formula  space group  case  method  remark  result
Tb2Zn2Ga3  No. 63  (190) surface  r2SCAN  -  specific surface energy 1.20 J/m²
ZrOSe  No. 198  -  HSE06  -  enthalpy of formation -2.54 eV atom⁻¹
Pd2ZrSn  Fm-3m  -  r2SCAN  -  density 9.80 g/cc; E_compound − E_competing phases 47 meV per atom; cohesive energy 5.04 eV atom⁻¹; DOS at EF 0.41 per eV per atom
6H-perovskite Ba3MgRu2O9  -  (11-26) surface  r2SCAN  -  specific surface energy 1.23 J/m²
CdIn16Ge7Te32  No. 82  (100) surface  PBEsol  perhaps lowered by a distortion  specific surface energy 0.29 J/m²
Ag2HgSnTe4  I-42m  -  r2SCAN+rVV10  with most of the surface rearranged  elongation of the equilibrium crystal habit 1; flatness of the Wulff construction 1.14; Wulff area fraction of the main facet family 49 %; surface energy weighted by Wulff facet area fractions 0.36 J/m²; formation energy E_f of 5 nm NPs -0.044 eV atom⁻¹; sphericity of the Wulff shape 0.93
Ba8Sr7Bi8ZnIn8O48  No. 1  (1-11) surface  r2SCAN  may be polar  specific surface energy 1.04 J/m²
yttrium orthoborate  No. 63  -  PBEsol ΔSCF, scaled to measurement  -  E_abs(Ce³⁺, lowest 4f→5d) 3.47 eV; emission energy Eem of the 5d → 4f transition of Ce³⁺ 3.35 eV
V2CP MAX phase  -  (10-10) surface  RPBE  -  E_ads(N) from RPBE 0.18 eV
CdSn2As2  No. 166  -  r2SCAN+rVV10  -  total magnetic moment per atom 0.00 μB per atom
Sr2GaN  No. 63  -  HSE06  -  calculated energy gap 0.00 eV
Ti2CuIn  No. 123  (201) surface  r2SCAN+rVV10  -  workfunction 4.07 eV
Y4ScPd2Cd  I4/mcm  -  r2SCAN  -  enthalpy of formation -0.55 eV atom⁻¹
potassium cuprate(III)  No. 63  -  r2SCAN  -  density 3.24 g/cc; E_compound − E_competing phases -81 meV per atom; cohesive energy 3.77 eV atom⁻¹
RbNb3O6(TeO3)2  Pbcm  -  r2SCAN  -  enthalpy of formation -2.28 eV atom⁻¹
α-tetraphosphorus tetrasulfide  -  -  r2SCAN+rVV10  -  shear modulus μ 8 GPa; Young's modulus 19 GPa
nickelic oxide  No. 148  -  r2SCAN  -  V/N 8.9 Å³/atom
In2Te3  Cc  -  r2SCAN+rVV10  -  total magnetic moment per atom 0.00 μB per atom
Zr5Sn3O  No. 193  (0001) surface  PBEsol  -  workfunction 3.42 eV
Co3Pd5  No. 123  (001) surface  r2SCAN  -  ΔE_H* (r2SCAN) -0.56 eV; ΔE_S* (r2SCAN) -2.49 eV; r2SCAN adsorption energy of H relative to that of S 1.93 eV
YGa3  No. 194  -  r2SCAN+rVV10  -  bulk modulus B0 80 GPa
BaCu3Si2  No. 63  -  revTPSS  -  calculated energy gap 0.00 eV
pyrochlore LHO  -  Ag_i defect  r2SCAN, against HSE06's band edges  -  donor ionisation energy (EC − ED) 1.35 eV; acceptor charge transition level referenced to the VBM 4.64 eV; ionization energy of the deepest defect level, measured from the nearer band edge 1.35 eV
Y6Al3O2  I4/mmm  (001) surface  r2SCAN+rVV10  -  workfunction 2.97 eV
Zr3Co2Ge3  No. 63  O_i defect  r2SCAN  -  single-atom oxygen binding energy in the host 4.61 eV; ΔV_rel(O_i) 5.2 Å3; change in total cell magnetisation on addition of one oxygen atom 0.91 μ_B
RuPt3  No. 129  -  r2SCAN  -  shear modulus μ 91 GPa; Young's modulus 247 GPa
Cr3AlB4  No. 47  -  r2SCAN  -  density 5.38 g/cc; E_compound − E_competing phases -4 meV per atom; cohesive energy 5.23 eV atom⁻¹; DOS at EF 0.20 per eV per atom
AuSb7Te16F48  No. 1  -  r2SCAN+rVV10  -  shear modulus μ 9 GPa; Young's modulus 23 GPa
pyrite-type platinum dibismuthide  No. 205  -  r2SCAN  -  total magnetic moment per atom 0.00 μB per atom
HgCdTe2  C2/m  -  r2SCAN  -  bulk modulus B0 20 GPa
MgBeSi2N4  No. 82  -  DD-r2SCANH  -  DD-r²SCANH direct–fundamental gap difference Eg,dir − Eg 0.23 eV
Nb2Ru3Sn2  R3m  -  r2SCAN  -  total magnetic moment per atom 0.00 μB per atom